Computed values

crystal & space group & case & experiment & method & remark & result \\
\hline
AlGa5As2Sb4 & #6 & Hg-for-Al substitution, site fraction 1/4 & - & LDA & doubtful: it includes the strain energy of another functional's geometry & substitution energy 1.11 eV \\
Hf-Sc-Pt-Ag compound Hf2ScPt2Ag3 & #38 & - & - & r2SCAN-L & - & volume 19.1 Å³ per atom \\
Ni8N (nickel nitride) & #225 & Co-for-Ni substitution (13-fold site), site fraction 1/32 & - & PBEsol+DMFT & - & largest lasting moment of a d shell in the paramagnet 0.981 μB; largest instantaneous moment of a d shell 1.645 μB \\
CdHg2Zn2Se5 (cadmium mercury zinc selenide) & #160 & - & - & Stillinger-Weber (force field) & - & elastic constant C44 19.51 GPa; Poisson's ratio (Hill average) 0.316; longitudinal speed of sound in a polycrystal 3.672 km/s; transverse speed of sound in a polycrystal 1.904 km/s; elastic Debye temperature 214.9 K \\
Y-Pt-Ga compound YPt6Ga & #123 & - & - & r2SCAN & - & lattice constant a 4.039 Å; lattice constant c 7.887 Å \\
Er2Zr2O7 (erbium zirconium oxide) & #12 & - & - & HSE06 & - & theoretical band gap 5.71 eV \\
PbCd2ZnSe4 (lead cadmium zinc selenide) & #8 & (010) surface plane, 10.6 Å thick & - & HSE06 & - & ionization potential 5.48 eV \\
Zn2SiO4 & R-3 & Au substituting for Zn (site 1 of 2), 1 in 12 & - & r2SCAN & - & net spin moment of the cell 1 μB; largest spin moment on one atom 0.362 μB \\
Ca2MgO3 (calcium magnesium oxide) & #164 & (11-20) surface plane, 9.7 Å thick & - & sX-LDA & - & theoretical smallest direct gap 3.411 eV \\
CsAlCl4 & Pnma & neutral Cl vacancy (site 1 of 3), 24-atom cell & - & PBEsol & - & net spin moment of the cell 1 μB; largest spin moment on one atom 0.219 μB \\
Co-Pt-Cu compound Co3Pt4Cu & #123 & (110) surface plane, 5.7 Å thick & - & r2SCAN+rVV10 & - & work function 5.18 eV \\
Cu2Tl2GeTe4 & #42 & (110) surface plane, 16.5 Å thick & - & r2SCAN & - & surface energy 0.17 J/m² \\
Ti-Nb compound TiNb & #123 & - & - & HSE12 & - & theoretical band gap 0.00 eV \\
vacancy-ordered double perovskite Rb2PdBr6 & Fm-3m & - & volume 27.94 Å³/atom (diffraction) & r2SCAN+D3(BJ)-ATM & - & volume 31.0 Å³ per atom \\
InTiF5 (indium titanium fluoride) & #44 & - & - & HSE06 & - & theoretical band gap 2.10 eV \\
Ta-Rh-Pt compound TaRh6Pt5 & #65 & (010) surface plane, 11.6 Å thick & - & mBEEF & - & density of states within about 0.2 eV of the Fermi level 1.153 states/eV per atom \\